First-principles data

rhombohedral SrCO3 (strontium carbonate) [R3m] by hybrid DFT (HSE06) → theoretical direct gap Eg^dir 6.46 eV
tetragonal LaAlN2 [I-42d] by hybrid DFT (HSE06) → theoretical direct gap Eg^dir 3.39 eV
orthorhombic AgNO2 (silver nitrite) [Imm2] by hybrid DFT (HSE06) → theoretical direct gap Eg^dir 3.14 eV
monoclinic PbB26O40 [C2] by hybrid DFT (HSE06) → theoretical direct gap Eg^dir 5.48 eV, theoretical energy gap including spin-orbit interaction 4.34 eV, D_calc 2.24 g/cm^3
cubic Cs2Te (cesium telluride) [Fm-3m] by DFT-PBE → theoretical direct gap Eg^dir 2.23 eV [lab value: Cs2Te (Pnma): band gap = 3.2 eV (p-type)]
orthorhombic Mg2PoTe [Pbam] by hybrid DFT (HSE06) → theoretical direct gap Eg^dir 2.54 eV
orthorhombic Rb2PtO2 [Immm] by hybrid DFT (HSE06) → theoretical direct gap Eg^dir 3.38 eV, D_calc 7.22 g/cm^3, energy above the convex hull of competing phases 30 meV atom⁻¹
MoSBr [F-43m] by hybrid DFT (HSE06) → theoretical direct gap Eg^dir 1.81 eV
CsCdI3 [R-3m] by hybrid DFT (HSE06) → theoretical direct gap Eg^dir 1.60 eV
tetragonal ThTiO4 [I41/amd] by hybrid DFT (HSE06) → theoretical direct gap Eg^dir 5.73 eV
orthorhombic K2Si2O5 (potassium disilicate) [Cccm] by hybrid DFT (HSE06) → theoretical direct gap Eg^dir 6.05 eV
tetragonal Cs2CuAuI6 [I4/mmm] by hybrid DFT (HSE06) → theoretical direct gap Eg^dir 1.10 eV
monoclinic CsTlTiO3 [P21] by HSEsol → theoretical direct gap Eg^dir 4.17 eV, D_calc 5.99 g/cm^3, energy above the convex hull of competing phases 43 meV atom⁻¹
monoclinic HgSe (mercury selenide) [C2/c] by hybrid DFT (HSE06) → theoretical direct gap Eg^dir 1.90 eV [lab value: HgSe (F-43m): band gap = 0.0 eV (zero-gap material)]
monoclinic NbI2Br2 [C2/m] by hybrid DFT (HSE06) → theoretical direct gap Eg^dir 0.79 eV
LiFe2F6 [C2] by r2SCAN+U → theoretical direct gap Eg^dir 2.96 eV
tetragonal Zn2SnSe4 [P-42m] by hybrid DFT (HSE06) → theoretical direct gap Eg^dir 1.46 eV, D_calc 5.18 g/cm^3, energy above the convex hull of competing phases 21 meV atom⁻¹
trigonal TlLaO2 [P-3m1] by hybrid DFT (HSE06) → theoretical direct gap Eg^dir 2.89 eV
orthorhombic BaPb2F6 [Pnma] by HSEsol → theoretical direct gap Eg^dir 5.84 eV, theoretical energy gap including spin-orbit interaction 5.20 eV, D_calc 7.56 g/cm^3, energy above the convex hull of competing phases 23 meV atom⁻¹
RbVO3 [Pbcm] by r2SCAN+rVV10 → theoretical direct gap Eg^dir 3.48 eV [lab value: band gap = 3.1 eV (powder, 295 K, diffuse reflectance)]
BaPa2O6 [P-3m1] by hybrid DFT (HSE06) → theoretical direct gap Eg^dir 5.03 eV, theoretical energy gap including spin-orbit interaction 4.70 eV
orthorhombic RbSiF5 [Ima2] by PBE0 → theoretical direct gap Eg^dir 10.20 eV, D_calc 3.30 g/cm^3
half-Heusler LiMgBi [F-43m] by DFT (r2SCAN) → theoretical direct gap Eg^dir 1.08 eV [lab value: band gap = 0.4 eV (antifluorite type)]
orthorhombic CuSiO3 (copper metasilicate) [Pmma] by hybrid DFT (HSE06) → theoretical direct gap Eg^dir 4.76 eV [lab value: CuSiO3 (dehydrated dioptase, R-3): band gap = 3.52 eV (powder, 300 K, UV-VIS reflectance)]
rhombohedral CuScS2 [R-3m] by hybrid DFT (HSE06) → theoretical direct gap Eg^dir 2.40 eV [lab value: CuScS2 (P3m1): smallest direct gap = 2.3 eV (optical absorption)]
rhombohedral YCu3Te3 [R-3] by hybrid DFT (HSE06) → theoretical direct gap Eg^dir 1.79 eV [lab value: YCu3Te3 (trigonal, P-3): band gap = 0.72 eV (thermal gap from conductivity)]
trigonal PdTiTeO6 [P312] by DFT (r2SCAN) → theoretical direct gap Eg^dir 1.66 eV
monoclinic CsInBiSb [Pc] by hybrid DFT (HSE06) → theoretical direct gap Eg^dir 1.54 eV
tetragonal MgTiH4 [P4/mmm] by hybrid DFT (HSE06) → theoretical direct gap Eg^dir 0.87 eV
hexagonal sodium carbonate by hybrid DFT (HSE06) → theoretical direct gap Eg^dir 5.13 eV
tetragonal KTa2O4F3 [I4/mmm] by hybrid DFT (HSE06) → theoretical direct gap Eg^dir 4.57 eV
orthorhombic Cs2O (cesium oxide) [Pnnm] by hybrid DFT (HSE06) → theoretical direct gap Eg^dir 2.53 eV [lab value: Cs2O (R-3m): smallest direct gap = 2.2 eV (powder, 4.2 K, optical absorption)]